Computed values

According to r²SCAN+D4, wolframite-type WMgO4 has a bulk modulus of 153 GPa. Experimentally, WMgO4 (P2/c) has a bulk modulus of 144 GPa (single crystal, high-pressure single-crystal diffraction of Macavei and Schulz).
At the LAK, under hydrostatic pressure level, orthorhombic perovskite GaLaO3 shows a bulk modulus of 172 GPa. As measured, GaLaO3 (Pnma) has a bulk modulus of 172 GPa (isothermal equation of state from diffraction to 2.2 GPa).
According to r²SCAN+rVV10, Reuss's bound, as under hydrostatic pressure, ferroelectric NaNO2 has a bulk modulus of 31 GPa. As measured, NaNO2 (Imm2) has a bulk modulus of 21.9 GPa (single crystal, X-ray diffraction in a diamond anvil cell).
According to r²SCAN+D3, rock-salt LiF has a bulk modulus of 82 GPa. In the lab, it shows a bulk modulus of 67.1 GPa (rocksalt, 293 K).
According to r²SCANh, ScNdO3 (Pnma) has a bulk modulus of 178 GPa.
According to PBE, cubic PbCsCl3 has a bulk modulus of 22 GPa. Measurements on it find a bulk modulus of 20.5 GPa (cubic perovskite, single crystal, 323 K, adiabatic, Hill average from single-crystal elastic constants, ultrasonic pulse).
At the SCAN level, AlB2-type MgB2 (P6/mmm) shows a bulk modulus of 156 GPa. In experiments on MgB2 (P6/mmm), the bulk modulus is 155 GPa (hexagonal MgB2 (AlB2 type), powder, 300 K, synchrotron x-ray diffraction in diamond anvil cell).
At the OFR2 level, 3C-SiC (F-43m) shows a bulk modulus of 216 GPa. Measurements on it find a bulk modulus of 224 GPa (β (cubic)).
According to r²SCAN+D4, CeRhIn5 (P4/mmm) has a bulk modulus of 77 GPa. When it is measured, the bulk modulus is 78.4 GPa (tetragonal HoCoGa5 type, powder, 295 K, high-pressure x-ray diffraction).
According to revPBE+D3, B2 CoTi has a bulk modulus of 183 GPa. As measured, CoTi (Pm-3m) has a bulk modulus of 154 GPa.
According to rev-vdW-DF2, half-Heusler CoZrSb has a bulk modulus of 141 GPa. Measurements on it find a bulk modulus of 135 GPa.
According to vdW-DF2, InZr2C MAX phase has a bulk modulus of 103 GPa. Experimentally, it has a bulk modulus of 127 GPa (MAX phase).
At the HSE06+D3, Reuss's bound, as under hydrostatic pressure level, siderite (FeCO3) (remark: D3 may have made this false) shows a bulk modulus of 122 GPa. Experimentally, FeCO3 (R-3c) has a bulk modulus of 117 GPa (siderite, 300 K).
According to revPBE+D3, K (Im-3m) has a bulk modulus of 4 GPa. Experiment gives K (Im-3m) a bulk modulus of 3.1 GPa (isothermal, static compression).
At the vdW-DF3-opt2 level, KCN (Pmmn) shows a bulk modulus of 19 GPa. As measured, KCN (cubic, Fm-3m) has a bulk modulus of 14.3 GPa (single crystal, 298 K, derived from single-crystal elastic constants).
At the r²SCAN level, AlLiSi2O6 (C2/c) shows a bulk modulus of 147 GPa. Experiment gives it a bulk modulus of 123.5 GPa (spodumene, single crystal, 298 K, adiabatic).
According to revPBE, rock-salt CsH (Fm-3m) has a bulk modulus of 8 GPa. In experiments on CsH (Fm-3m), the bulk modulus is 8 GPa (NaCl structure).
According to rVV10, V2FeO4 (Fd-3m) has a bulk modulus of 184 GPa.
At the r²SCANh level, YAG (Al5Y3O12) (Ia-3d) shows a bulk modulus of 191 GPa. Measurements on Al5Y3O12 (Ia-3d) find a bulk modulus of 187 GPa (garnet).
According to r²SCAN+D3, scheelite-type LuLiF4 has a bulk modulus of 96 GPa. In the lab, it shows a bulk modulus of 85 GPa (scheelite, 298 K, Birch-Murnaghan fit, synchrotron powder XRD).
According to optB86b-vdW, rhombohedral Sb2Te3 (R-3m) has a bulk modulus of 35 GPa. In the lab, it shows a bulk modulus of 36.1 GPa (alpha, rhombohedral, powder, equation of state from earlier experiments).
At the LDA level, pyrite-type PtSb2 (Pa-3) shows a bulk modulus of 128 GPa.
At the optB86b-vdW level, tellurobismuthite (Bi2Te3) shows a bulk modulus of 29 GPa. As measured, Bi2Te3 (R-3m) has a bulk modulus of 37.4 GPa (at room temperature).
According to BEEF-vdW, hexagonal close-packed Ru has a bulk modulus of 296 GPa. Measurements on it find a bulk modulus of 320.8 GPa (300 K).
At the AFQMC, under hydrostatic pressure level, TiCaSiO5 (C2/c) (on the r2SCAN structure) (remark: in a supercell of 16 atoms, carried to the infinite crystal by the RPA) shows a bulk modulus of 134 GPa. In the lab, it shows a bulk modulus of 131.4 GPa (titanite structure, A2/a, isothermal, high-pressure phase, fit to data above 3.6 GPa, K' fixed at 4, high-pressure X-ray diffraction).
According to revPBE, eta-Ni3Ti has a bulk modulus of 181 GPa.
According to B3LYP, cubic Na2S has a bulk modulus of 29 GPa. Measurements on it find a bulk modulus of 49.4 GPa (antifluorite, isothermal, literature value used as model input).
According to PBEsol, GdB6 (Pm-3m) has a bulk modulus of 174 GPa. As measured, it has a bulk modulus of 190 GPa (single crystal, 298 K, X-ray compression).
At the AM05 level, h-MnLuO3 (P63cm) shows a bulk modulus of 168 GPa.
At the RPBE level, gadolinium gallium garnet (Ga5Gd3O12) shows a bulk modulus of 137 GPa. Experiment gives it a bulk modulus of 173.02 GPa (garnet, single crystal, 293 K, Hill average of single-crystal constants, adiabatic, ultrasonic pulse).
According to vdW-DF3-opt2, monoclinic As2Te3 has a bulk modulus of 32 GPa. In the lab, it shows a bulk modulus of 24 GPa (powder, high-pressure X-ray diffraction).
At the PET-OMat, Reuss's bound at 300 K, on a structure that the potential relaxed and DFT didn't level, WZnO4 (P2/c) shows a bulk modulus of 127 GPa. Measurements on WZnO4 (P2/c) find a bulk modulus of 153 GPa (ultrasonic velocities).